{"formula": "Li4Zn3S5", "sg": "No. 160", "xc": "r2SCAN", "V/N [A^3/atom]": 18}
{"formula": "Na2In3Sn2B4N4", "sg": "P-6m2", "xc": "PBEsol", "magnetic moment [Bohr magnetons per atom]": 0.0}
{"formula": "Sc12Co6Pb", "sg": "No. 204", "xc": "r2SCAN", "V/N [A^3/atom]": 19}
{"formula": "AuReN2", "sg": "No. 194", "case": "(0001) surface plane", "xc": "PBEsol", "γ_surf [J/m2]": 1.6}
{"formula": "RbMoS2", "sg": "P21/m", "xc": "r²SCANh", "formation enthalpy [eV atom⁻¹]": -1.0}
{"formula": "TaWB2", "sg": "No. 11", "xc": "r2SCAN", "bulk modulus B_0 [GPa]": 329, "measured": "Ta0.5W0.5B (alloy, Cmcm): bulk modulus 337 GPa (radial X-ray diffraction in a diamond-anvil cell)"}
{"formula": "Re5Al8", "sg": "I4/mmm", "xc": "r2SCAN", "V/N [A^3/atom]": 14}
{"formula": "Zn2P2S6", "sg": "No. 12", "xc": "r²SCAN+rVV10", "theoretical energy gap [eV]": 2.5, "measured": "band gap 3.5 eV"}